r²SCAN predicts that Na2LiScF6 (Fm-3m) has a computed smallest direct gap of 7.128 eV.
GGA-PBE gives CsW2N6 (Fd-3m) (under 5 GPa) a lattice constant a of 10.56 Å, a density of 6.604 g/cm³, a mean distance to the nearest neighbour of 2.119 Å, a shortest distance from W to its first shell of neighbours of 1.966 Å, a longest distance from W to its first shell of neighbours of 1.966 Å and a change in volume of -5.240 %.
GGA-PBEsol gives Fe3Ni3O8 (Imm2) (+0.8% uniaxial strain along [001]) (remark: doubtful) a density of states within about 0.4 eV of the Fermi level of 0.580 states/eV per atom, a spin polarisation near the Fermi level of -85.85 %, a largest spin moment on one atom of 3.130 μB, an energy relative to the unstrained cell of 0.292 meV/atom and a uniaxial stress, positive in tension of 0.965 GPa.
GGA-PBEsol predicts that Ge3C (P3m1) has a density of 5.580 g/cm³, a mean distance to the nearest neighbour of 2.146 Å, a lattice constant a of 3.613 Å, a lattice constant c of 12.11 Å and a mean distance from the C site to its 4 nearest neighbours of 2.121 Å.
rigid-ion Morse (force field) gives SnGeSi2O8 (P3) (+0.8% equibiaxial strain in (0001)) an energy relative to the unstrained cell of 0.884 meV/atom and a mean in-plane stress, positive in tension of 0.847 GPa.
GGA-PBEsol predicts that AuScSe2 (P3m1) (-1.2% equibiaxial strain in (11-20)) has a lattice constant a of 4.251 Å, a lattice constant c of 6.128 Å, a density of 6.845 g/cm³, a mean distance to the nearest neighbour of 2.589 Å, a shortest distance from Se to its first shell of neighbours of 2.557 Å and a longest distance from Se to its first shell of neighbours of 2.646 Å.
GGA-PBEsol gives Cd3Hg3Zn2Se8 (Cmm2) a bulk modulus of 56 GPa.
In experiments on unstrained BaCuF4 (Cmc21), the volume is 14.46 Å³/atom (diffraction). PET-OMat-S (machine-learned potential) predicts that BaCuF4 (Cmc2_1) (under uniaxial strain of +2% in the [100] direction) has a volume of 15 Å³ per atom.
In experiments on HfSiO4 (amorphous) at ambient pressure, the band gap is 6.0 eV. PBE0@PBE gives HfSiO4 (Cmmm) (under 1.5 GPa) a computed band gap of 4.5 eV.
Experiment gives unstrained CdZnSe2 (alloy, F-43m) a band gap of 2.1 eV (experimental value quoted from Adachi's 2009 compilation). HSE06@PBE gives CdZnSe2 (R3m) (+1% equibiaxial strain in (0001)) a computed smallest direct gap of 1.593 eV.
GGA-PBEsol gives Pb2GeS3 (P-3m1) (+2.4% biaxial strain parallel to (0001), zero out-of-plane strain) an energy relative to the unstrained cell of 10.77 meV/atom and a mean in-plane stress, positive in tension of 2.988 GPa.
SCAN predicts that Li2CaSiO4 (I-42m) (under 2.5 GPa) has a hole mass (harmonic mean over directions) of 2.027 m_e.